DFT results

| Crystal | Symmetry | experiment | Theory | Average volume per atom [Å3/atom] |
|---|---|---|---|---|
| Ti₂NSb | R3m | - | PBEsol | 14.1 |
| In3Ni2 | Immm | In3Ni2 (P-3m1): volume = 17.65 Å³/atom (diffraction) | BEEF-vdW | 19.3 |
| ScAgAlSn | Pmmm | - | HSE06 | 19.5 |
| Ca3Al2O6 | I4/mmm | Ca3Al2O6 (Pm-3m): volume = 13.43 Å³/atom (diffraction) | PBEsol | 11.4 |
| SnPtS₂Te₂ | P2/m | - | r2SCAN+D3(BJ) | 25.8 |
| PtCuAl | P3̄m1 | - | PBEsol | 13.5 |
| ScTa₅ | P6̄2m | - | PBEsol | 18.6 |
| CsTlGeCl₅Br | Imm2 | - | PBEsol | 28.2 |